First-principles data

We ran PBE on HfSiN2 in P4/mmm, no. 123 and found that its ΔH_f is -0.56 eV atom⁻¹. We ran PBEsol on La2TiBiO6 in R3, no. 146 and found that its cell volume per atom is 15.7 Å³ per atom. We ran HSE06@PBE on Ba2AlNbO6 in P4/mmm, no. 123 (at the lattice parameters of Pb2AlNbO6) and found that its calculated E_g^dir is 2.633 eV. When delta-HfN (+2.4% biaxial strain parallel to (111)) is calculated with PBEsol (remark: doubtful), the strain energy is 17.28 meV/atom. We ran LDA on an ultrathin sheet of MoReS4 and found that its density of states within about 0.2 eV of the Fermi energy is 0.556 states/eV per atom. When InGaNSb in P3m1, no. 156 is calculated with PET-OMat-S (machine-learned potential), the bulk elastic modulus is 63 GPa. When Cs3Bi7Se12 in Cm, no. 8 (+2% strain applied along the [100] axis) is calculated with PET-OMat-S+D3(BJ) (machine-learned potential), the cell volume per atom is 33.1 Å³ per atom. As measured, unstrained Cs3Bi7Se12 (Cm) has a volume of 33.29 Å³/atom (293 K, diffraction). When L12 ZrIr3 is calculated with PBEsol, the density of states within about 0.2 eV of the Fermi energy is 0.674 states/eV per atom and the Fermi-surface average of v_F is 5.221 10⁵ m/s. When Ga3P2As in I-4m2 is calculated with LDA, the θ_D from elastic constants is 403.3 K. When TlCu3HfSe4 in P-43m, no. 215 is calculated with PBEsol, the calculated energy gap is 1.62 eV. When SnS2 in Fd-3m, no. 227 is calculated with PBE+D3(BJ), the cell volume per atom is 23.1 Å³ per atom. When AlInPSb in Pmm2, no. 25 is calculated with PBEsol, the calculated E_g^dir is 0.260 eV. We ran LDA on GeBi3InTe7 in P3m1, no. 156 (remark: doubtful: it includes the strain energy of another functional's geometry) and found that its ΔH_f is -0.17 eV atom⁻¹. We ran PBE+U on MnAl2O4F in P32, no. 145 and found that its net magnetization is 0.50 Bohr magnetons per atom. When YSc5In2N8 in R3m, no. 160 (+4.5% strain applied along the [11-20] axis) is calculated with r2SCAN (remark: doubtful), the strain energy is 23.66 meV/atom. We ran r2SCAN on InBP2 in R3m, no. 160 and found that its cell volume per atom is 18.3 Å³ per atom. We ran PBE+U on NaLiVF6 in P1 and found that its cell volume per atom is 12.8 Å³ per atom. We ran PBEsol on β-HGaO2 and found that its cell volume per atom is 7.8 Å³ per atom. In experiments on HGaO2 (Pnma), the volume is 8.22 Å³/atom (293 K, diffraction). When ordered Cd0.5Zn0.5O in P3m1, no. 156 (+2% biaxial strain parallel to (0001)) is calculated with PBEsol (remark: without LO-TO splitting), the top zone-centre optical mode is 516 cm⁻¹. When BiTiO3 in R3m, no. 160 is calculated with LDA (remark: doubtful: it includes the strain energy of another functional's geometry), the ΔH_f is -2.31 eV atom⁻¹. When NbSn2 in Fddd, no. 70 (+1.2% strain applied along the [001] axis) is calculated with PET-MAD-S 1.6 (machine-learned potential), the cell volume per atom is 22.6 Å³ per atom. When unstrained NbSn2 (Fddd) is measured, the volume is 22.19 Å³/atom (diffraction). We ran PBE on PbTiO3 in Amm2, no. 38 (+0.75% biaxial strain parallel to (001)) and found that its cell volume per atom is 13.2 Å³ per atom. As measured, unstrained PbTiO3 (P4mm) has a volume of 12.63 Å³/atom (diffraction). When ordered Cd0.5Zn0.5Te in P3m1, no. 156 is calculated with PET-OMat-S (machine-learned potential), the bulk elastic modulus is 37 GPa. When NbWS4 in P-6m2, no. 187 (+1.5% biaxial strain parallel to (0001)) is calculated with GFN1-xTB (tight binding), the density of states within about 0.2 eV of the Fermi energy is 0.772 states/eV per atom, the strain energy is 4.652 meV/atom and the mean in-plane stress σ_∥ (positive = tensile) is 2.697 GPa. When Mg4CdZnO6 in P2/m, no. 10 (under an applied pressure of 4 GPa) is calculated with SevenNet-0+D3(BJ) (machine-learned potential), the cell volume per atom is 9.9 Å³ per atom. When Mo6C5 in C2/m, no. 12 ((001) in-plane biaxial strain of +1.6%, no out-of-plane cell relaxation) is calculated with PW91, the density of states within about 0.4 eV of the Fermi energy is 0.613 states/eV per atom. When Co4InGaO7 in P63/mmc, no. 194 is calculated with r2SCAN, the net magnetization is 0.00 Bohr magnetons per atom. We ran LDA on beta-InSe ((0001) in-plane biaxial strain of -4.5%, no out-of-plane cell relaxation) and found that its calculated E_g^dir is 0.961 eV. Measurements on unstrained InSe (P63/mmc) find a band gap of 1.34 eV (single crystal, 17 K, optical absorption edge). We ran PBEsol+D3(BJ) on ScGaO3 in R32, no. 155 (under an applied pressure of 16 GPa) and found that its cell volume per atom is 9.8 Å³ per atom. When SnGeSi2O8 in P2/m, no. 10 is calculated with GW (G₀W₀@PBEsol), the calculated E_g^dir is 4.226 eV. When CdSnSeTe in P4/mmm, no. 123 is calculated with r2SCAN, the density of states within about 0.2 eV of the Fermi energy is 0.184 states/eV per atom and the Fermi-surface average of v_F is 7.118 10⁵ m/s. We ran PBE on InMnH3 in R3m and found that its density of states within about 0.2 eV of the Fermi energy is 0.310 states/eV per atom, its spin polarisation of the electronic states near the Fermi level is -10.74 % and its highest spin magnetic moment among all atomic sites is 1.224 Bohr magnetons.